Computed values

MgV6O15 (Cm)
functional: r²SCAN
volume: 12.1 Å^3/atom

trigonal SrMgIr2O6 (P-31m)
functional: r²SCAN
volume: 13.8 Å^3/atom

triclinic Na5AgP6O18 (P1)
functional: r2SCAN+rVV10
volume: 12.6 Å^3/atom

Li3Ag2F4 (P3m1)
functional: r²SCAN
volume: 11.7 Å^3/atom

rhombohedral Ti3Mo4C7 (R3m)
functional: r²SCAN
volume: 10.2 Å^3/atom

trigonal SiB2O5 (P3_121)
functional: r²SCAN
volume: 10.7 Å^3/atom

Sr2OsC2 (Pnma)
functional: GGA-PBEsol
volume: 19.8 Å^3/atom

rhombohedral CdAlGe3Si3AsS (R3m)
functional: r²SCAN
volume: 22.3 Å^3/atom

tetragonal Ca2H2Te (I4/mmm)
functional: r²SCAN
volume: 18.9 Å^3/atom

orthorhombic BeGaAlO4 (Pnma)
functional: r²SCAN
volume: 8.6 Å^3/atom

BaAgCrTeO6 (R3)
functional: r²SCAN
volume: 12.3 Å^3/atom

tetragonal ZnCN2 (I-42d)
functional: r²SCAN
volume: 13.1 Å^3/atom
experiment: volume = 13.16 Å³/atom (293 K, diffraction)

orthorhombic MgAl2SiP4 (Pmn2_1)
functional: r2SCAN+rVV10
volume: 20.6 Å^3/atom

tetragonal Ba3Pb4Zr2O7S4 (I4/mmm)
functional: r²SCAN
volume: 20.4 Å^3/atom

tetragonal Sc2TiNb2In (P4/mmm)
functional: GGA-PBEsol
volume: 19.9 Å^3/atom

α-GeTe
functional: r2SCAN+rVV10
volume: 27.2 Å^3/atom
experiment: GeTe (Fm-3m): volume = 26.81 Å³/atom (diffraction)

tetragonal Rb4CaP (P4/nmm)
functional: r²SCAN
volume: 63.1 Å^3/atom

rhombohedral Y3O3N (R-3m)
functional: HSE06
volume: 15.6 Å^3/atom

orthorhombic Cs2LiPO4 (Cmc2_1)
functional: r²SCAN
volume: 17.7 Å^3/atom

monoclinic NbTeS4 (P2_1/c)
functional: r²SCAN
volume: 26.9 Å^3/atom

tetragonal Rb2Li2HgCdS4 (P-4m2)
functional: r²SCAN
volume: 24.4 Å^3/atom

tetragonal PdPtSe2 (P4_2/m)
functional: r²SCAN
volume: 19.9 Å^3/atom

Ag2GaAlTe4 (I-42m)
functional: r²SCAN
volume: 30.7 Å^3/atom

Ti2PoO6 (Pnma)
functional: HSE06
volume: 11.5 Å^3/atom